Q: What does PBE+D3(BJ) give for Bi₃SbTe₆ [Cm] (under biaxial strain of +2% in the (100) plane)?
A: The V/N is 33.7 Å³/atom.

Task: estimate the DFT (PBEsol) result for ordered AlAs₀.₂₅Sb₀.₇₅ [Cm] (under biaxial strain of -1.5% in the (010) plane).
Answer: V/N 27.1 Å³/atom

Q: What does DFT (PBEsol) give for HfZrNiAl [F4̄3m]?
A: The V/N is 16.9 Å³/atom.

Task: estimate the SevenNet-0 (machine-learned potential) result for Ba₂TiPbO₆ [Amm2] (under biaxial strain of -1.5% in the (001) plane).
Answer: V/N 15.0 Å³/atom

Task: estimate the EAM (force field) result for AlWMo [Imm2].
Answer: V/N 17.4 Å³/atom

Task: estimate the PET-MAD-S 1.6 (machine-learned potential) result for K4PCl [P-6m2].
Answer: V/N 31.3 Å³/atom

Q: What does PBE+D3(BJ) give for SeS [C2] (C2 order with 100% unlike pairs)?
A: The V/N is 23.5 Å³/atom.

Q: What does DFT-LDA give for Hg₂O [Pn3̄m] (under 0.5 GPa)?
A: The V/N is 21.7 Å³/atom.

Q: What does r2SCAN meta-GGA give for Sc₄Al₃N₇ [R3̄m] (under biaxial strain of -4.5% in the (0001) plane)?
A: The V/N is 9.3 Å³/atom.

Task: estimate the optB88-vdW result for BaH₂GeO₄ [I4̄2d] (under 6 GPa).
Answer: V/N 12.2 Å³/atom

Task: estimate the DFT (PBEsol) result for BiSi₃ [Im3̄m] (under biaxial strain of +2% in the (001) plane).
Answer: V/N 21.2 Å³/atom

Q: What does DFT (PBEsol) give for K₂PO₃F [Pnma] (uniaxial strain ∥ [100]: -1.2%)?
A: The V/N is 16.1 Å³/atom.
In the lab, unstrained K2PO3F (Pnma) shows a volume of 16.29 Å³/atom (diffraction).

Q: What does DFT (PBEsol) give for ordered Sc₀.₈Al₀.₂N [R3̄m] (uniaxial strain ∥ [0001]: +1.2%)?
A: The V/N is 10.7 Å³/atom.

Task: estimate the PET-OMat-S (machine-learned potential) result for B1 CrN (remark: not the ground state).
Answer: V/N 8.8 Å³/atom
Experiment gives it a volume of 8.92 Å³/atom (diffraction).

Q: What does MACE-MPA-0 (machine-learned potential) give for ScMnNi₄In₂ [R3̄m] (under biaxial strain of +1.5% in the (0001) plane)?
A: The V/N is 15.1 Å³/atom.

Task: estimate the PBEsol+SOC result for rock-salt LiCl [Fm-3m].
Answer: V/N 16.3 Å³/atom
Experimentally, it has a volume of 17.00 Å³/atom (diffraction).

Task: estimate the DFT (PBEsol) result for Mg₃Sb₂ [P3̄m1].
Answer: V/N 25.8 Å³/atom
When Mg3Sb2 (P-3m1) is measured, the volume is 26.18 Å³/atom (diffraction).

Task: estimate the MACE-MPA-0 (machine-learned potential) result for ZrSiS [P4/nmm] (+0.5% biaxial strain in the (001) plane).
Answer: V/N 16.9 Å³/atom
In the lab, unstrained ZrSiS (P4/nmm) shows a volume of 16.95 Å³/atom (diffraction).

Q: What does DFT (PBE) give for ZrSi₅N₈ [I4̄] (uniaxial strain ∥ [100]: +1.6%)?
A: The V/N is 10.7 Å³/atom.

Q: What does SevenNet-l3i5 (machine-learned potential) give for BAlNP [R3m] (under biaxial strain of -1% in the (0001) plane)?
A: The V/N is 11.3 Å³/atom.

Q: What does r2SCAN meta-GGA give for hexagonal ReB₂ (under 6 GPa)?
A: The V/N is 9.0 Å³/atom.
Experiment gives ReB2 (P63/mmc) at ambient pressure a volume of 9.08 Å³/atom (diffraction).

Task: estimate the r2SCAN meta-GGA result for Ti₂MoPtSi₄ [Pm] (under biaxial strain of +2% in the (001) plane).
Answer: V/N 14.7 Å³/atom

Task: estimate the vdW-DF2 result for ordered In₀.₅Ga₀.₅N [P4̄m2].
Answer: V/N 15.1 Å³/atom

Q: What does PBE+U give for CuO [P4₂/mmc]?
A: The V/N is 11.0 Å³/atom.
Experiment gives CuO (C2/c) a volume of 10.13 Å³/atom (diffraction).

Task: estimate the r²SCAN+D4 result for zinc-blende InN.
Answer: V/N 15.5 Å³/atom
In experiments on InN (P63mc), the volume is 15.39 Å³/atom (diffraction).

Task: estimate the DFT (PBEsol) result for KTaO₃ [Pm3̄m] (relaxed from P4/mbm).
Answer: V/N 12.7 Å³/atom
Experimentally, it has a volume of 12.69 Å³/atom (298 K, diffraction).

Task: estimate the SevenNet-l3i5 (machine-learned potential) result for CsPbCl₂Br [P4/mmm] (uniaxial strain ∥ [100]: -1%).
Answer: V/N 39.3 Å³/atom

Q: What does PET-MAD-S 1.6+D3(BJ) (machine-learned potential) give for InVN₂Cl₂ [Cm] (under biaxial strain of -2% in the (100) plane)?
A: The V/N is 18.4 Å³/atom.

Task: estimate the DFT (PBE) result for CoAl [C2/m] (magnetic ordering: ferromagnetic).
Answer: V/N 12.2 Å³/atom

Q: What does DFT-LDA give for AlBN₂ [P6̄m2]?
A: The V/N is 11.9 Å³/atom.

Task: estimate the DFT (PBEsol) result for Cs₂SeBr₆ [Fm3̄m].
Answer: V/N 33.8 Å³/atom

Task: estimate the DFT (PBE) result for Ba2ZnAsBi [Ima2] (+0.8% uniaxial strain along [100]).
Answer: V/N 35.0 Å³/atom